Rb2OsCl5F [#107] by HSE06 hybrid DFT → calculated band gap 1.84 eV
BaYCuCoO5 [#99] by r2SCAN+U → calculated band gap 1.14 eV
RbCuMgCl6 [C2] by r2SCAN+rVV10 → calculated band gap 0.60 eV
NbSeBr [#160] by HSE06 hybrid DFT → calculated band gap 1.11 eV
Ti5Mn4Fe [#123] by r2SCAN meta-GGA → calculated band gap 0.00 eV
Rb2Tl2Cl5 [#46] by r2SCAN+rVV10 → calculated band gap 0.00 eV
SrLa14Mg [P4/mmm] by r2SCAN meta-GGA → calculated band gap 0.00 eV
SrPd2InGe [#129] by r2SCAN meta-GGA → calculated band gap 0.00 eV
Ca2YbSe3 [#164] by HSE06 hybrid DFT → calculated band gap 1.42 eV
C6H4CuNO2 [#43] by HSE06 hybrid DFT → calculated band gap 2.20 eV
CsTl(BH4)2 [#166] by r2SCAN meta-GGA → calculated band gap 5.00 eV
NaBaAsF6 [#149] by r2SCAN meta-GGA → calculated band gap 4.95 eV
Ta6NbW2 [C2/m] by r2SCAN meta-GGA → calculated band gap 0.00 eV
W2TeSe2S [P3m1] by HSE06 hybrid DFT → calculated band gap 0.19 eV
RbMnVO4 [#173] by HSE06 hybrid DFT → calculated band gap 3.77 eV
LiScIrSb [#216] by HSE06 hybrid DFT → calculated band gap 1.39 eV
LuBiTe3 [R3m] by HSE06 hybrid DFT → calculated band gap 1.42 eV
RbAgSe4 [#19] by r2SCAN+rVV10 → calculated band gap 1.36 eV [measured: band gap 1.58 eV (optical diffuse reflectance)]
BaCu2 [#191] by r2SCAN meta-GGA → calculated band gap 0.00 eV
Ra2US4 [#55] by r2SCAN+rVV10 → calculated band gap 0.64 eV
CaRu4B4 [#86] by r2SCAN meta-GGA → calculated band gap 0.00 eV
LaIr2SnAs [#129] by HSE06 hybrid DFT → calculated band gap 0.00 eV
Li4PaHf3S8 [#166] by HSE06 hybrid DFT → calculated band gap 0.00 eV
HgCl2 [Pnma] by HSE06 hybrid DFT → calculated band gap 4.13 eV [measured: band gap 4.4 eV]